Simulation summary

[MACE-MPA-0+D3(BJ) (machine-learned potential)] tetragonal scandium hafnium tantalum oxide ScHfTaO₆ (P4₂nm, No. 102), [100] axis strained uniaxially by +4.5%: atomic volume = 12.3 Å³ per atom
[LDA] monoclinic Sn₂PtWS₃Se₅ (Pm, No. 6): DOS near E_F (about ±0.4 eV) = 0.344 states/eV per atom
[HSE12s+SOC] Ru2CuNi (Pmm2): DOS near E_F (about ±0.2 eV) = 0.701 states/eV per atom, average Fermi velocity = 4.199 10⁵ m/s
[PBEsol] tetragonal intermetallic Ta₅NbRh₂ (P4̄m2, No. 115) (remark: without LO-TO splitting): top zone-centre optical mode = 297 cm^-1
[r2SCAN] monoclinic SrCaSc₂P₂O₂ (Pm, No. 6): atomic volume = 22.6 Å³ per atom
[r2SCAN] tetragonal intermetallic TaNbRu₃Co₃ (P4mm, No. 99): a-axis length = 3.752 Å, c = 7.475 Å, ρ_calc = 11.90 g cm⁻³, mean NN distance = 2.593 Å
[evGW@r2SCAN] triclinic aluminum gallium oxide Al₃GaO₄ (P1, No. 1), [001] axis strained uniaxially by -2.4%: computed min. direct gap = 5.225 eV
[HISS] monoclinic copper lead oxide Cu₂PbO₂ (C2/c, No. 15): atomic volume = 15.4 Å³ per atom [experiment: volume 15.08 Å³/atom (diffraction)]
[PBEsol] rhombohedral indium aluminum antimonide In₃Al₄Sb₇ (R3m, No. 160): average electron effective mass = 0.04 m_0
[PBEsol] orthorhombic intermetallic TaPt₅ (Cmmm, No. 65), at p = 8 GPa: lowest optical phonon frequency at Γ (imaginary shown as negative) = 103.7 cm^-1
[r2SCAN+D3(BJ)-ATM] monoclinic NaYAs₂O₇ (C2, No. 5): computed min. direct gap = 4.666 eV
[PBEsol] trigonal scandium copper aluminum oxide ScCu₂AlO₄ (P3̄m1, No. 164): ΔH_f = -2.20 eV/atom